DFT results

When CaNiCl3 (Pm-3m, no. 221) is calculated with DFT-PBEsol, the E_f is -1.26 eV atom⁻¹. When Ga2AlAs3 (I-4m2, no. 119) is calculated with GLLB-SC, the electron effective mass is 0.08 m_e. When AuIn2 (Fm-3m, no. 225) (+2% uniaxial deformation along [110]) is calculated with DFT-PBEsol, the mass density is 10.08 g/cc, the average nearest-neighbor distance ⟨d_NN⟩ is 2.825 angstrom, the distance from indium to the closest atom in its first coordination shell is 2.825 angstrom, the maximum first-shell In–neighbour separation r_max is 2.850 angstrom and the mean transverse normal strain is -0.596 %. Measurements on unstrained AuIn2 (Fm-3m) find a density of 10.3 g/cm³. When cubic trilithium bismuthide (Fm-3m, no. 225) is calculated with GLLB-SC, the harmonic average of the effective mass of holes over crystal directions is 0.259 m_e. When ordered Rb0.5Na0.5Br (P4/mmm, no. 123) is calculated with DFT-PBEsol, the isotropic shear modulus μ (Hill approximation) is 8.27 GPa, the VRH Young's modulus is 21.27 GPa, the largest normal-mode wavenumber at the simulation cell's Brillouin-zone center is 132.1 cm-1, the Poisson's ratio (Voigt–Reuss–Hill average) is 0.286, the longitudinal acoustic velocity (polycrystalline average) is 2.916 km/s and the shear sound speed (polycrystalline) is 1.597 km/s. We ran TPSS on cubic Laves phase Au2Bi and found that its density of states within about 0.2 eV of the Fermi energy is 0.228 states/eV per atom. We ran DFT (LDA) on alpha-GeTe (R3m) (+2% biaxial strain in the (11-20) plane) (remark: without LO-TO splitting) and found that its highest Γ-point phonon frequency is 130 cm-1. In the lab, unstrained GeTe (rhombohedral, R3m) shows a highest zone-centre phonon of 122 cm⁻¹ (A1 mode, Raman). When perovskite KZnF3 (Pm-3m) is calculated with DFT-PBEsol, the electron effective mass is 0.44 m_e. We ran WC on CuBaAs (P-6m2, no. 187) and found that its computed VBM–CBM gap is 0.00 eV. We ran DFT-PBEsol on vanadium metal (Im-3m, no. 229) (at p = 3 GPa) and found that its density of states within about 0.2 eV of the Fermi energy is 1.719 states/eV per atom, its mean Fermi velocity ⟨v_F⟩ is 4.124 10⁵ m/s, its isotropic shear modulus μ (Hill approximation) is 37.47 GPa, its VRH Young's modulus is 106.1 GPa, its stiffness matrix element C11 is 309.4 GPa and its stiffness matrix element C12 is 159.3 GPa. In experiments on V (Im-3m), the shear modulus is 46.9 GPa (293 K, isotropic aggregate). In experiments on V (Im-3m) at ambient pressure, the Young's modulus is 127.6 GPa (isotropic mean value), the C11 is 228 GPa (single crystal, 300 K) and the C12 is 119 GPa (single crystal, 300 K). When ZrNiGe (F-43m, no. 216) (at the lattice parameters of TiNiGe) is calculated with DFT-PBEsol, the computed smallest direct gap is 0.876 eV. When HfTi2N3 (P-3m1, no. 164) is calculated with DFT-r2SCAN, the mean atomic volume is 10.2 Å^3/atom.